Task: estimate the r²SCAN+SOC result for the (111) surface of Ti3Te (space group Pm-3m) (14.1 Å film).
Answer: surface energy 1.29 J/m2

Task: estimate the rVV10 result for VTe5 (space group Cmcm).
Answer: density of states within about 0.4 eV of the Fermi level 0.406 states/eV per atom and largest spin moment on one atom 1.248 μB

Task: estimate the HSE06 result for the Pb2CdSnTe4(11-20) surface (space group R3m) (4.5 Å film).
Answer: mean distance to the nearest neighbour 2.940 Å, distance between the film's outermost nuclei 2.588 Å and shortest distance between two atoms 2.887 Å

Q: What does PBEsol give for the AlGa2N3(100) surface (space group Cmc21) (9.5 Å film)?
A: The calculated band gap is 2.27 eV.
Measurements on AlGa2N3 (alloy, P63mc) find a band gap of 4.09 eV (film, photoluminescence peak).

Q: What does PBEsol give for Cr substituting for Ru in Ru2Al3 (space group I4/mmm) (1 in 10)?
A: The substitution energy is 1.58 eV.

Q: What does PBEsol+U+SOC give for Ta substituting for Y (site 1 of 2) in YSi3 (space group I4/mmm) (1 in 8)?
A: The density of states within about 0.4 eV of the Fermi level is 0.394 states/eV per atom.

Task: estimate the PBEsol result for BaSr2Fe2PbO9 (space group P-3m1).
Answer: volume 12.5 Å³/atom

Task: estimate the r2SCAN result for a N-on-S substitution in SrS2 (strontium disulfide) (space group C2/c) (1 in 16).
Answer: lattice constant a 8.989 Å, lattice constant b 4.546 Å, lattice constant c 8.377 Å, mean distance from the doped site to its nearest neighbour 1.667 Å and change in volume per atom -1.917 %

Q: What does optPBE-vdW give for B substituting for C (site 2 of 2) in beta-Nb2C (space group P-31m) (1 in 9)?
A: The substitution energy is 0.93 eV.

Task: estimate the HSE06 result for the RaCd2P2(11-20) surface (space group P-3m1) (6.6 Å film).
Answer: mean distance to the nearest neighbour 2.732 Å, distance between the film's outermost nuclei 4.800 Å and shortest distance between two atoms 2.588 Å

Task: estimate the HSE06 result for CaLa2Zn3 (space group P4/mmm).
Answer: density of states within about 0.4 eV of the Fermi level 0.650 states/eV per atom

Task: estimate the r2SCAN result for Se substituting for Te (site 1 of 2) in YAgTe2O8 (space group I-4) (1 in 8).
Answer: substitution energy 0.86 eV

Q: What does optB86b-vdW give for Sn2CdTe3 (space group Fmmm)?
A: The density of states within about 0.4 eV of the Fermi level is 0.248 states/eV per atom.

Task: estimate the r2SCAN result for a neutral Sc vacancy (5-fold site) in Sc8P3Te3S (space group R-3m) (30-atom cell).
Answer: density of states within about 0.4 eV of the Fermi level 0.511 states/eV per atom

Q: What does HSE06 give for the ordered In0.75Al0.25P(11-20) surface (space group R-3m) (9.5 Å film)?
A: The calculated band gap is 0.00 eV.
In experiments on In0.75Al0.25P (alloy, P63mc), the band gap is 2.05 eV (nanostructure, 300 K, cathodoluminescence).

Task: estimate the PET-MAD-S 1.6+D3(BJ) (machine-learned potential) result for the (100) surface of YSc4N5 (space group I4/m) (3.6 Å film).
Answer: surface energy 1.97 J/m2

Q: What does TM give for Ca2AgCu4Ga3 (space group C222)?
A: The density of states within about 0.4 eV of the Fermi level is 0.445 states/eV per atom.

Q: What does PBEsol+SOC give for MnSbTe (space group P21/c)?
A: The density of states within about 0.4 eV of the Fermi level is 0.653 states/eV per atom, the largest spin moment on one atom is 1.624 μB and the largest orbital moment on one atom, in size is 0.056 μB.

Task: estimate the r2SCAN result for a neutral vacant Zn site in Y3PdZn3Si2 (space group P31m) (27-atom cell).
Answer: mean outward shift of the defect site's first shell of neighbours 0.005 Å and largest shift of a host atom 0.113 Å

Q: What does MACE-MPA-0 (machine-learned potential) give for CaHgAs (space group C2/m)?
A: The volume is 26.5 Å³/atom.

Task: estimate the r2SCAN result for Sc2IrAl (space group Fm-3m).
Answer: lattice constant a 6.569 Å

Task: estimate the optB88-vdW result for Sr2Pd4AuGa3 (space group P-4m2).
Answer: density of states within about 0.4 eV of the Fermi level 0.460 states/eV per atom

Q: What does PBEsol give for NaSnF2Br (space group P21/m)?
A: The volume is 20.4 Å³/atom.

Q: What does HSE06 give for a (100)-oriented film of V5Mo2 (about 9 Å thick ({332} on the underlying cubic axes), with Nb for the outermost V)?
A: The density of states within about 0.2 eV of the Fermi level is 0.603 states/eV per atom.